First-principles data

* Sc3O [P-3m1, #164]: DFT-r2SCAN average surface energy of the equilibrium crystal shape 0.82 J/m², relative area of the most exposed facet family in the Wulff construction 48 %, flatness of the Wulff construction 2.14, elongation of the equilibrium crystal shape 1, sphericity of the Wulff shape 0.83, E_form (5 nm NP) -1.386 eV atom⁻¹
* Na2MoO4 [Pnma], (010) surface: DFT-r2SCAN ionization potential 6.31 eV
* Ti3N [P63/mmc, #194], (10-13)-oriented surface: DFT-r2SCAN surface formation energy 2.18 J/m²
* scheelite-type silver perrhenate: r²SCAN+rVV10 E_f -1.43 eV atom⁻¹ [measured: formation enthalpy = -735.8 kJ/mol (evaluated thermochemical data)]
* BaSiN2 [R3]: DFT-HSE06 theoretical electronic band gap 1.91 eV [measured: BaSiN2 (Cmce): optical gap = 4.1 eV (roughly, at an unstated temperature)]
* Ba2Pt [Pnma, #62], (201)-oriented surface: DFT-r2SCAN surface formation energy 0.41 J/m²
* BeGaB3O7 [Pnna]: DFT-HSE06 E_f -2.44 eV atom⁻¹
* NaLa2Lu3 [P-6m2]: DFT-r2SCAN E_f 0.05 eV atom⁻¹
* CsCl-type TiTc, (310)-oriented surface: DFT-r2SCAN surface formation energy 2.82 J/m²
* LiRuAl2 [P4/mmm, #123]: DFT-r2SCAN shear modulus 85 GPa
* ordered Ga0.75Al0.25N [P-43m, #215]: DFT-r2SCAN E_f -0.89 eV atom⁻¹
* CaSc2O4 [Pnma]: DFT-r2SCAN volumetric mass density 3.92 g cm⁻³, decomposition energy (negative if stable) -17 meV atom⁻¹, cohesion energy 6.76 eV atom⁻¹ [measured: density = 3.89 g/cm³]
* Rb2In3Re5O20 [C2, #5]: DFT-r2SCAN mean atomic volume 18.2 Å^3/atom
* Sr6Nb2O11 [P1, #1]: r²SCAN+rVV10 theoretical electronic band gap 4.02 eV
* VW3Hg [P4/nmm, #129]: DFT-r2SCAN average surface energy of the equilibrium crystal shape 1.34 J/m², relative area of the most exposed facet family in the Wulff construction 65 %, flatness of the Wulff construction 3.67, elongation of the equilibrium crystal shape 1, sphericity of the Wulff shape 0.69, E_form (5 nm NP) 0.321 eV atom⁻¹
* BaAg2O2 [I41/amd, #141]: r²SCAN+rVV10 bulk modulus K 72 GPa